Formula & Symmetry & Case & Theory & Resistivity at 300 K [μΩ cm] & lab value \\
\hline
LuNi2B2C & I4/mmm & +1.5% uniaxial strain along [001], other dimensions held & r2SCAN & 47.6 & unstrained LuNi2B2C (I4/mmm): resistivity = 47 μΩ cm (single crystal, 300 K) \\
yttrium cobalt copper carbide (Y$_{2}$CoCuC) & P4/mmm & - & PBEsol & 16.3 & - \\